PBEsol gives TaAl (space group P21/m, monoclinic) a v_t (polycrystal) of 2.430 km s⁻¹ and a Debye characteristic temperature from elastic data of 319.4 K.
As measured, unstrained ZnGeP2 (chalcopyrite, I-42d) has an electronic permittivity of 10.07 and a refractive index of 3.09. PBEsol predicts that chalcopyrite ZnGeP2 (space group I-42d) (-0.5% biaxial strain in the (001) plane) has a frequency of the lowest Γ-point optical mode (negative values denote imaginary frequencies) of 92.79 cm-1, an average high-frequency dielectric constant of 12.26 and a directionally averaged long-wavelength refractive index of 3.501.
HSE06 predicts that Co2ZnSn (space group Fm-3m, cubic) (+0.8% isotropic strain within the (110) plane) has a magnetization M of 0.85 Bohr magnetons per atom.
PET-MAD-S 1.6 (machine-learned potential) gives Cu4Sn (space group I4/m, tetragonal) a frequency of the lowest Γ-point optical mode (negative values denote imaginary frequencies) of 101.2 cm-1.
PET-MAD-S 1.6 (machine-learned potential) predicts that LaIrZn (space group P-6m2, hexagonal) (uniaxial strain ε = +0.8% along [1-100]) has a frequency of the lowest Γ-point optical mode (negative values denote imaginary frequencies) of 54.90 cm-1.
LDA (VWN) predicts that CsRbYInO4 (space group P2/m, monoclinic) has a calculated E_g of 2.46 eV.
PBEsol gives TaMn (space group Pm-3m) a ΔH_f of -0.28 eV per atom.
BEEF-vdW gives HgZn2CdSSe3 (space group Cm, monoclinic) (+1.5% isotropic strain within the (001) plane) a calculated E_g of 0.29 eV.
PBEsol gives YWN3 (space group R3c) (at 2.5 GPa) a static dielectric constant ε_0 of 77.0.
r²SCAN-L gives ZrNi6Al (space group P4/mmm, tetragonal) (-3% isotropic strain within the (110) plane) a calculated E_g of 0.00 eV.
PBEsol gives Hf2CB (space group P4/nmm, tetragonal) a ΔH_f of -0.72 eV per atom.
HSE06 predicts that CuSn2Sb (space group R3m, rhombohedral) has an average DOS within approximately ±0.2 eV of the Fermi level of 0.427 states/eV per atom.
LDA gives InGaAl2N4 (space group R3m, rhombohedral) (-1.2% isotropic strain within the (0001) plane) an E_strained − E_unstrained of 4.603 meV/atom and a mean in-plane stress σ_∥ (positive = tensile) of -5.105 GPa.
PBEsol gives Sn5GeSi3C (space group Cm) (at 1 GPa) a volume of 24.3 Å^3/atom.
optB88-vdW predicts that InGaNAs (space group Pmc21, orthorhombic) (remark: doubtful: it includes the strain energy of another functional's geometry) has a ΔH_f of -0.16 eV per atom.
optB88-vdW gives AgAl2AsSe2 (space group I-4m2, tetragonal) a single-crystal elastic constant C33 of 83.60 GPa, a single-crystal elastic constant C44 of 19.42 GPa, a ν_VRH of 0.339, a longitudinal acoustic velocity (polycrystalline average) of 4.384 km s⁻¹, a v_t (polycrystal) of 2.165 km s⁻¹ and a Debye characteristic temperature from elastic data of 247.8 K.
PBEsol gives InGaSTe2 (space group Cc) (-1.5% biaxial strain in the (001) plane) (remark: doubtful) a static dielectric constant ε_0 of 13.7.
HSE06 predicts that TiMoGe2Si2 (space group Amm2) (+2% uniaxial strain along [001], other dimensions held) has a calculated E_g of 0.00 eV.
As measured, BaGeP2O8 (C2/m) has a volume of 12.95 Å³/atom (293 K, diffraction). CHGNet 0.3.0+D3(BJ) (machine-learned potential) predicts that yavapaiite-type BaGeP2O8 has a volume of 13.1 Å^3/atom.
HSE06 gives LiHg2BSe4 (space group I-4) (-1.5% biaxial strain in the (001) plane) a volume of 22.7 Å^3/atom.
r2SCAN gives RhCu2Al2 (space group P3m1) a crystal density of 6.580 g/cc, an avg. NN distance r_NN of 2.458 Å, a unit-cell edge length a of 4.014 Å, a unit-cell edge length c of 5.137 Å and an average nearest-neighbor distance at the 11-coordinate Rh site of 2.602 Å.
PBEsol predicts that Nb4AsP3 (space group C2) (+1.5% biaxial strain in the (001) plane, other dimensions held) has an average DOS within approximately ±0.2 eV of the Fermi level of 0.130 states/eV per atom, an E_strained − E_unstrained of 10.45 meV/atom and a mean in-plane stress σ_∥ (positive = tensile) of 6.707 GPa.
WC predicts that Y6AlGaC2 (space group Fm-3m, cubic) has a calculated E_g of 0.00 eV.
r²SCAN+D3(BJ)-ATM+SOC predicts that L21 ScCu2In has an average DOS within approximately ±0.2 eV of the Fermi level of 0.345 states/eV per atom and an average electron speed at the Fermi level of 6.210 10⁵ m/s.